DFT results

SrCu2GaSn (space group #44), at the lattice parameters of SrAg2GaSn
functional: optB88-vdW
density of states N(E) averaged over approximately EF ± 0.2 eV: 0.538 states/eV per atom

ordered Ga0.5Al0.5BSb2 (space group #25), +2% isotropic strain within the (001) plane
functional: HSE06
calculated bandgap energy: 0.49 eV

Ba2N2H (space group C2/c)
functional: PBEsol
θD^el: 223.8 K

AgTlTe (space group #63)
functional: r2SCAN
density ρ: 8.455 g/cm3
mean distance to the closest neighbouring atom: 3.092 Å
a-axis length: 4.632 Å
cell length b: 15.70 Å
cell parameter along the c axis: 4.750 Å
shortest interatomic distance involving Ag: 2.922 Å

Sc2CS (space group #160)
functional: r2SCAN
minimum optical phonon frequency ω_min at the Γ point (imaginary modes negative): 206.6 cm⁻¹

BaAl2O4 (space group #40), +2% isotropic strain within the (001) plane
functional: r2SCAN
largest O–ligand distance in the first coordination shell: 1.763 Å
lattice strain Δd/d0 of the (001) planes: -1.591 %

ordered MgSn0.5Si0.5As2 (space group #82), at the lattice parameters of Cd2SnSiAs4
functional: HISS
calculated bandgap energy: 2.21 eV

NiGe (space group #129), -4.5% isotropic strain within the (110) plane
functional: HSE06
minimum optical phonon frequency ω_min at the Γ point (imaginary modes negative): 104.2 cm⁻¹

Pb3CdSnS5 (space group #160), ε_[0001] = +1%, uniaxial
functional: RS-DDH
calculated bandgap energy: 0.62 eV

Sc3Ag2Zn (space group #123)
functional: MACE-MPA-0 (machine-learned potential)
remark: without LO-TO splitting
top zone-centre optical mode: 175 cm⁻¹

AgMnInTe3 (space group #1), -3% isotropic strain within the (100) plane
functional: PBEsol
Γ-point frequency of the computational cell's topmost phonon branch: 218.1 cm⁻¹
largest atomic spin magnetic moment: 4.089 μB
ΔE vs. the undeformed cell: 8.578 meV atom⁻¹
mean in-plane stress σ∥ (positive = tensile): -1.423 GPa

Hg2Cd2Se2TeS (space group P1)
functional: HSE06
calculated bandgap energy: 0.72 eV

Ti2NiAg (space group #225)
functional: PBEsol+SOC
density of states N(E) averaged over approximately EF ± 0.2 eV: 1.726 states/eV per atom

Cu2HgSiSe2S2 (space group Fmm2)
functional: r2SCAN
density ρ: 5.756 g/cm3
mean distance to the closest neighbouring atom: 2.282 Å
a-axis length: 7.919 Å
cell length b: 7.961 Å
cell parameter along the c axis: 10.58 Å
average nearest-neighbor distance around S (CN = 4): 2.346 Å

CoPt2Ni (space group #10), +1.2% isotropic strain within the (001) plane
functional: HSE06
average volume per atom: 14.0 A^3/atom

α-V2O5, ε_[010] = +4.5%, uniaxial
functional: r2SCAN
remark: doubtful
cell parameter along the c axis: 4.229 Å
shortest V–X distance (X in the first shell): 1.577 Å
expt.: V2O5 (Pmmn): a = 3.564, b = 11.512, c = 4.368 Å (292 K, diffraction, on the paper's own axes)